First-principles data

- Cl3CuRb [P63/mmc]: r2SCAN+rVV10 magnetic moment 0.2 μB/atom
- BaCrF8Sr2 [P-1]: r2SCAN+U magnetic moment 0.3 μB/atom
- Ca8GaGe2 [C2/m]: r2SCAN magnetic moment 0.1 μB/atom
- Ag2Cl8OsTl [P-1]: r2SCAN+rVV10 magnetic moment 0.0 μB/atom
- ordered Na0.5Li0.5YbF4 [Cmcm]: r2SCAN magnetic moment 0.2 μB/atom
- F2OPu [C2/c]: r2SCAN magnetic moment 1.0 μB/atom
- FeNi2O12P3Sr [Imma]: r2SCAN+U magnetic moment 0.0 μB/atom
- Cr2FeS3Se [Imm2]: r2SCAN magnetic moment 0.3 μB/atom
- OsCl2F3 [P-1]: r2SCAN+rVV10 magnetic moment 0.0 μB/atom
- Ga3Zr5 [P63/mcm]: r2SCAN magnetic moment 0.1 μB/atom
- CrTe2 [C2/m]: r2SCAN+rVV10 magnetic moment 0.0 μB/atom [experimental value: CrTe2 (P-3m1): saturation moment per atom = 0.7 μB (magnetisation)]
- FePa2Pt3Si4 [P-4m2]: r2SCAN magnetic moment 0.0 μB/atom
- F6TcZn [R-3]: r2SCAN magnetic moment 0.4 μB/atom
- Fr2I6InYb [Fm-3m]: r2SCAN+rVV10 magnetic moment 0.0 μB/atom
- Cl2I4K2Mo [C2/m]: r2SCAN+U+rVV10 magnetic moment 0.2 μB/atom
- Fe6IrNi5 [Cmmm]: r2SCAN magnetic moment 1.8 μB/atom
- O9Ra3Re2 [R-3m]: r2SCAN magnetic moment 0.1 μB/atom
- LiTl3Pu2S6 [C2/m]: r2SCAN+rVV10 magnetic moment 0.0 μB/atom
- Cl3HgV [P-1]: r2SCAN+U+rVV10 magnetic moment 0.5 μB/atom
- Co2PtSc6 [Immm]: r2SCAN magnetic moment 0.0 μB/atom
- CuMgO8Pu2 [Cmmm]: r2SCAN+U magnetic moment 0.0 μB/atom
- MnCoNiGe [F-43m]: r2SCAN magnetic moment 1.5 μB/atom [experimental value: MnCoNiGe (alloy, Fm-3m): saturation moment per atom = 1.025 μB (5 K, magnetisation isotherm to 50 kOe)]
- BaS3U [Imma]: r2SCAN+rVV10 magnetic moment 0.4 μB/atom
- CrRb3Se6Y2 [C2/m]: r2SCAN+rVV10 magnetic moment 0.2 μB/atom